With r2SCAN meta-GGA, we obtain for Ag₈S (Immm, no. 71) (started as Imm2) an average DOS within approximately ±0.2 eV of the Fermi level of 0.156 states/eV per atom and a ΔE (vs. Immm phase) of 0.000 meV per atom.

With LDA (VWN), we obtain for SmPd₂Ga₂ (I4/mmm, no. 139) (-1% biaxial strain in the (110) plane) an average DOS within approximately ±0.2 eV of the Fermi level of 2.372 states/eV per atom, a spin polarisation of the electronic states near the Fermi level of 77.69 % and a largest local magnetic moment (spin contribution) of 5.591 μB.

With MACE-MPA-0 (machine-learned potential), we obtain for ThReB4 (Cmmm) (+2% biaxial strain in the (001) plane) a total energy per atom referenced to zero strain of 13.87 meV per atom and a mean biaxial stress (tension positive) of 9.522 GPa.

With Tersoff (force field), we obtain for Ge2Si (I-4m2) a mean atomic volume of 22 A^3/atom.

With GW (G0W0@PBE), we obtain for In₂GaP₃ (Imm2, no. 44) a computed min. direct gap of 1.544 eV.

With PET-MAD-S 1.6 (machine-learned potential), we obtain for Ga₇As₂Sb₅ (R3m, no. 160) a lowest optical-branch frequency at the BZ center (negative for an imaginary mode) of 28.57 cm^-1.

With DFT-LDA, we obtain for ScInN2 (R-3m) (remark: doubtful: it includes the strain energy of another functional's geometry) a formation energy of -1.1 eV per atom.

With r2SCAN meta-GGA, we obtain for In4P3As (R-3m) (-0.8% biaxial strain in the (10-10) plane) a computed bandgap of 0.0 eV.

With PET-OMat-S (machine-learned potential), we obtain for wurtzite indium arsenide (P6₃mc, no. 186) a bulk modulus of 47 GPa. Experiment gives InAs (F-43m) a bulk modulus of 58 GPa (300 K).

Calculations on NaB₂VO₆ (Pmn2₁, no. 31) with r2SCAN meta-GGA yield a net magnetization of 0.0 μ_B/atom.

Calculations on Al₃Ti₂N₃O₄ (I-4m2, no. 119) (at 8 GPa) with DFT (PBEsol) yield an average DOS within approximately ±0.4 eV of the Fermi level of 0.327 states/eV per atom.

Calculations on AlNbZr₂H₆ (Amm2, no. 38) (at 1.5 GPa) with DFT (PBE) yield a computed bandgap of 0.0 eV.

Calculations on CdZn₂S₂Se (P3m1, no. 156) (-2.4% biaxial strain in the (0001) plane) with mBJ yield a m_e* of 0.24 m₀.

Calculations on Cs₃ErBr₆ (Fm-3m, no. 225) with DFT (PBEsol) yield a mean atomic volume of 45 A^3/atom.

Calculations on Cr (Im-3m) with r2SCAN meta-GGA yield a mean atomic volume of 11 A^3/atom. When it is measured, the volume is 11.99 Å³/atom (diffraction).

With DFT (PBE), we obtain for Hf₃Cr₂Ga₃ (P6₃/mcm, no. 193) a computed band gap on the k-point mesh, which may exceed the true gap (0 if below 0.1 eV) of 0.00 eV.